Simulation summary

When B1 MgS is calculated with DFT (PBE), the computed smallest valence-to-conduction band gap at the same k-point is 3.627 eV.
When HfPtSi in No. 216 is calculated with HSE06@PBE, the computed smallest valence-to-conduction band gap at the same k-point is 2.693 eV.
We ran DFT-LDA on a freestanding sheet of ordered AsSbSe1.5Te1.5 in No. 8 (2 layers) and found that its computed smallest valence-to-conduction band gap at the same k-point is 0.193 eV.
In experiments on GeSe (Pnma), the smallest direct gap is 1.52 eV (nanostructure, 4 layers, diffuse reflectance). When a freestanding sheet of α-GeSe in No. 62 (1 layer) is calculated with DFT-LDA, the computed smallest valence-to-conduction band gap at the same k-point is 1.056 eV.
Experimentally, bulk MgO (Fm-3m) has a band gap of 7.8 eV. When the (10-10) surface plane of wurtzite MgO in No. 186 (11.4 Å film) is calculated with HSE06 hybrid DFT, the computed smallest valence-to-conduction band gap at the same k-point is 4.491 eV.
When Ta2O5 (Amm2) is measured, the band gap is 4.0 eV (powder, diffuse reflectance). When Ta2O5 in No. 59 is calculated with GLLB-SC, the computed smallest valence-to-conduction band gap at the same k-point is 4.995 eV.
We ran r2SCAN meta-GGA on MgCd2SeTe2 in Cm and found that its computed smallest valence-to-conduction band gap at the same k-point is 1.543 eV.
Measurements on CuCl (F-43m) find a band gap of 3.4 eV (0 K). When zincblende CuCl in No. 216 is calculated with DFT-LDA, the computed smallest valence-to-conduction band gap at the same k-point is 0.490 eV.
When Mg2ZnO3 in No. 139 is calculated with PBE0@PBE, the computed smallest valence-to-conduction band gap at the same k-point is 5.777 eV.
We ran DFT (PBEsol) on the (10-10) surface plane of KAlMo2O8 in No. 164 (4.9 Å film) and found that its computed smallest valence-to-conduction band gap at the same k-point is 0.746 eV.
We ran HSE06@PBE on the (11-20) surface plane of SrPbTe2 in No. 166 (7.1 Å film) and found that its computed smallest valence-to-conduction band gap at the same k-point is 1.083 eV.
When Mg2AsI in No. 156 is calculated with HSE06@PBE, the computed smallest valence-to-conduction band gap at the same k-point is 2.418 eV.